Simulation summary

scandium indium aluminum nitride (ScIn24Al7N32) (P1)
functional: r²SCANh
net magnetic moment: 0.00 μB per atom

Hf15TaC8N8 (P1)
functional: r2SCAN
bulk modulus: 267 GPa

Co15B16As (Cm)
functional: r2SCAN
density: 7.52 g/cm³
energy above competing phases: 171 meV/atom
cohesive energy: 5.51 eV/atom
states at Fermi level: 0.36 per eV per atom

Ag2CdSiS4 (Pc), atoms: as cut
functional: G₀W₀@r²SCAN
theoretical band gap by G0W0: 2.73 eV
lab value: Ag2CdSiS4 (Pmn21): band gap = 2.56 eV (powder, diffuse reflectance)

Ga16Te8Se31S (Cm)
functional: HSEsol
theoretical band gap with spin-orbit coupling: 2.21 eV
density: 5.33 g/cm³
energy above competing phases: 2 meV/atom

magnesium dimolybdate (P21/c)
functional: r2SCAN
shear modulus: 18 GPa
Young's modulus: 45 GPa

zinc blende beryllium telluride
functional: r²SCAN+rVV10
elongation of the equilibrium shape: 1
flatness of the equilibrium shape: 1
mean surface energy of the equilibrium shape: 0.58 J/m²
formation energy of a 5 nm particle: -0.351 eV per atom
sphericity of the equilibrium shape: 0.905

tetradymite Bi14Te13S8, (0001) slab
functional: r²SCAN+rVV10
ionization potential: 5.71 eV

barium zinc germanide (Ba2Zn5Ge3) (P4mm)
functional: r²SCAN+rVV10
bulk modulus: 61 GPa

Ag3In2 intermetallic (P-3m1), (0001) slab
functional: r2SCAN
work function: 4.26 eV

Ca2PdZn (R3m)
functional: r²SCAN+rVV10
density: 3.71 g/cm³
energy above competing phases: 59 meV/atom
cohesive energy: 3.08 eV/atom
states at Fermi level: 0.56 per eV per atom

scandium iridium oxide (Sc2IrO6) (P42/mnm)
functional: r²SCAN (on a learned potential's structures, which DFT didn't relax again where its forces were small, with any size correction from that potential's own relaxations)
remark: here with no correction for the supercell's size
migration barrier for O by vacancies along the easiest path: 1.56 eV

Mn6ZnGeN2 (P4/mmm)
functional: r2SCAN
largest atomic moment: 3.23 μB
magnetisation: 0.01 T
size of the spin polarisation at Fermi level: 5 %

scandium arsenide (Sc5As3) (Pnma)
functional: r2SCAN
shear modulus: 50 GPa
Young's modulus: 126 GPa

gallium bismuth telluride (Ga2BiTe) (P-3m1)
functional: r²SCAN+rVV10
density: 6.35 g/cm³
energy above competing phases: 66 meV/atom
cohesive energy: 2.92 eV/atom
states at Fermi level: 0.06 per eV per atom

MnRu14Rh (P4/mmm)
functional: r2SCAN
density: 12.06 g/cm³
cohesive energy: 5.95 eV/atom